formula, symmetry, method, remark, calculated band gap [eV], experiment
SrCu6O4, Pban, r2SCANh, -, 1.9, -
Si4TeO11, R-3c, HSE06, -, 5.2, -
NiGeSe, P2_13, HSE06, -, 0.0, -
KCuSc2Te4, Cmcm, HSE06, -, 1.0, -
Na12Bi4O11, Cm, HSE06, -, 1.8, -
NF3, R-3, r2SCAN+rVV10, -, 7.4, -
BS, P2/m, r2SCAN, -, 1.9, "BS (rhombohedral layered r-BS, R-3m): band gap 3.1 eV (powder, 300 K, UV-visible absorption spectroscopy)"
Cu2BeO2, I4/mmm, r2SCAN+U, -, 1.9, -
MgIn2Cl6, R3, r2SCAN+rVV10, -, 1.7, -
Li2TlBi, Fm-3m, HSE06, without spin-orbit coupling, 0.0, -
LuYCu2O4, P-3m1, HSE06, -, 4.0, -
Sc2Hf5O13, R3, r2SCAN, -, 4.7, -
t-HfO2, -, DD-r2SCANH with spin-orbit coupling, -, 7.2, HfO2 (phase not stated): band gap 5.65 eV (300 K)
Sc2MoTc3, P6_3/mmc, LDA, -, 0.0, -
Ag6O8(SO4), F-43m, HSE06, -, 1.0, -
LaI3, R-3c, HSE06, -, 3.8, LaI3 (Cmcm): band gap 3.3 eV